Simulation summary

| formula | space group | case | functional | remark | result | expt. |
|---|---|---|---|---|---|---|
| NaYOsH₆ | F4̄3m | external pressure of 4 GPa | LDA | - | calculated direct band gap 2.804 eV | - |
| Tl2Se5 | I4/m | - | MS-PBEl | - | hole eff. mass (directional harmonic avg.) 0.802 m_0 | - |
| LuInNb₂O₈ | Cm | - | SevenNet-l3i5 (machine-learned potential) | - | Hill-averaged shear modulus G_H 39.61 GPa; modulus of elasticity (Hill average) 108.7 GPa; Voigt-Reuss-Hill Poisson ratio ν_VRH 0.372; longitudinal acoustic velocity (polycrystalline average) 5.909 km s⁻¹; transverse wave speed c_T in a polycrystalline solid 2.670 km s⁻¹; Debye temperature from elastic wave velocities 363.2 K | - |
| black phosphorus (P) | - | ε_[100] = -1.5%, uniaxial | HSE06+D3(BJ) | without LO-TO splitting | highest-frequency Γ mode without LO–TO splitting 504 cm^-1 | unstrained P (orthorhombic A17 black phosphorus, Cmce): highest zone-centre phonon = 467 cm⁻¹ (Raman) |
| Th4N4ClF3 | Cm | - | r2SCAN+SOC | doubtful: it includes the strain energy of another functional's geometry | ΔE_mix vs. R3̄m ThNF and R3̄m ThNCl 56.12 meV/atom | - |
| HfZr2Pt3Zn3 | Amm2 | - | PET-OMAD-S (machine-learned potential) | - | V/N 16.9 Å³ per atom | - |
| CaBeF4 | I41/a | +5.4% shear strain between [110] and [001] | PBEsol | - | lowest optical phonon frequency at Γ (imaginary shown as negative) 136.7 cm^-1; relative permittivity ε_r (electronic contribution, averaged over directions) 2.255; directionally averaged long-wavelength refractive index 1.502 | unstrained CaBeF4 (I41/amd): refractive index = 1.393 (at 589 nm, greatest principal value) |
| Pb₃SnSe₄ | R3̄m | - | optB88-vdW | - | calculated energy band gap 0.22 eV | - |
| NbTi₅C₆ | P3̄m1 | ε_[0001] = +1.5%, uniaxial | r2SCAN+SOC | - | density of states N(E) averaged over approximately E_F ± 0.4 eV 0.205 states/eV per atom; ΔE vs. the undeformed cell 3.488 meV/atom; σ_uniaxial (tensile > 0) 7.119 GPa | - |
| RuRhPtAl₃ | Amm2 | +3% (001) biaxial strain | TM | - | density of states N(E) averaged over approximately E_F ± 0.2 eV 0.240 states/eV per atom | - |
| Li₂NaAuO | P4/mmm | - | HSE06 | - | V/N 14.7 Å³ per atom | - |
| Nb3Mo2Co | P4/mmm | - | LDA | - | calculated energy band gap 0.00 eV | - |
| tin ditelluride | R3̄m | - | r2SCAN+D3(BJ) | - | crystallographic density D_x 6.509 g cm⁻³; mean NN distance 2.965 Å; unit cell dimension a 4.157 Å; c-axis lattice parameter 19.12 Å; Sn-site bond length averaged over the 6 nearest neighbours 2.965 Å | - |
| AlGaSnI₆ | R3 | ε_[11̄00] = -0.5%, uniaxial | r2SCAN+D3(BJ) | - | average strain perpendicular to the loading direction 0.123 % | - |
| K₂YbCl₄ | I4/mmm | - | HSE06 | - | conduction-band effective mass 0.45 m_0 | - |
| ZnInNO | Pmc21 | - | SevenNet-l3i5 (machine-learned potential) | - | heat of formation -0.66 eV/atom | - |